DFT results

Cr3Si-type V3Ge | PBEsol+DMFT | largest lasting magnetic moment of any d shell in the paramagnetic regime: 0.324 μ_B | maximum instantaneous local moment of a d shell: 1.888 μ_B | quasiparticle mass enhancement: 1.331
Mo2S2SeTe, Br_Se center in a sheet, 1 in 6 | HISS | net μ_spin per cell: 1 μ_B | maximum spin magnetic moment on a single atom: 0.758 μ_B
Al2SbBi (I-42d), (110) surface plane, 8.8 Å film | SevenNet-l3i5 (machine-learned potential) | surface energy σ: 0.38 J m⁻²
KLiZnTe2 (C2/m), (100) surface plane, 6.0 Å film | optB86b-vdW | calculated lowest direct bandgap: 1.372 eV
Ga2Al6N7P (P3m1), V_Al⁰ center (site 5 of 6), 48-atom cell | DFT (PBEsol) | electronic density of states near the Fermi level (within about 0.4 eV): 0.072 states/eV per atom
In2Ga2AlSb5 (I-4m2) | PET-OMat-S+D3(BJ) (machine-learned potential) | Voigt–Reuss–Hill shear modulus: 22.36 GPa | Hill Young's modulus E_H: 57.70 GPa | single-crystal elastic constant C11: 80.12 GPa | single-crystal elastic constant C12: 21.34 GPa | single-crystal elastic constant C13: 36.68 GPa | single-crystal elastic constant C33: 63.42 GPa
Fr2AsCl5 (I4mm), V_Fr⁰ center, 32-atom cell, from the pure elements | DFT (PBEsol) | formation energy E_f: 4.59 eV
ZrNi2Si2 (I4/mmm) | DFT (LDA) | electronic density of states near the Fermi level (within about 0.4 eV): 0.615 states/eV per atom
ordered Mg0.4Zn0.6Se (I-4m2) | DFT (r2SCAN) | volume: 24.1 Å³ per atom
CdZnGeO4 (Cmcm), V_Zn⁰ center, 28-atom cell | DFT (r2SCAN) | average outward relaxation of the first-neighbor shell around the defect: 0.143 angstrom | maximum host-atom displacement Δr_max: 0.239 angstrom
CaInClBr2 (Cmcm), (110) surface, 12.2 Å film | HISS | calculated lowest direct bandgap: 3.983 eV
Al4GaB7P12 (P3m1), middle pair | optB86b-vdW (remark: doubtful: it includes the strain energy of another functional's geometry) | pair interaction energy E_int (negative values indicate attraction): -0.515 eV
V3Ni2 (I4/mmm), (101) surface plane, 9.9 Å film | DFT (PBEsol) | electronic density of states near the Fermi level (within about 0.2 eV): 1.231 states/eV per atom
A15 W3Si (Pm-3n), Ge_Si center, 25% Ge | r2SCAN+SOC | electronic density of states near the Fermi level (within about 0.4 eV): 0.417 states/eV per atom
Ti3Fe (Cmcm), V_Ti⁰ center (14-fold site), 24-atom cell, Fe-rich | DFT (r2SCAN) | formation energy E_f: 2.66 eV
δ′-Ti2N, (101) surface plane, 14.9 Å film | HISS | work function Φ: 2.68 eV
Pt3Sn4 (C2/m), (001) surface plane, 16.2 Å film | DFT (PBEsol) | work function Φ: 4.52 eV
Al2O3 (P63/mmc) | hybrid DFT (HSE06) | volume: 9.0 Å³ per atom [expt.: Al2O3 (R-3c): volume = 8.47 Å³/atom (diffraction)]
Ba2SrCaTe4 (P2/m), Bi_Te center (next to 3 Ba, 2 Ca and 1 Sr), 1 in 16 | DFT (PBEsol) (remark: doubtful: the moment doesn't fit the electron count, so bands are partly filled on this k-mesh) | net μ_spin per cell: 0.866 μ_B | maximum spin magnetic moment on a single atom: 0.356 μ_B
IrAl2 (P-62m), (10-10) surface plane, 12.3 Å film | DFT (r2SCAN) | surface energy σ: 1.98 J m⁻²
LaAlGe2 (P-3m1) | DFT (LDA) | volume: 21.9 Å³ per atom
Na3VO3S (R3c), N substituting for S, 1 in 4 | PBEsol+SOC | net μ_spin per cell: 1.002 μ_B | maximum spin magnetic moment on a single atom: 0.491 μ_B | largest magnitude of the atomic orbital moment μ_L: 0.086 μ_B
V2CS (R-3m), Vac_S⁰ center, 28-atom cell, from the pure elements | DFT (PBEsol) | formation energy E_f: 2.26 eV
PtAuGa2 (Pmc21), (010) surface plane, 12.7 Å film | r2SCAN+SOC | work function Φ: 4.63 eV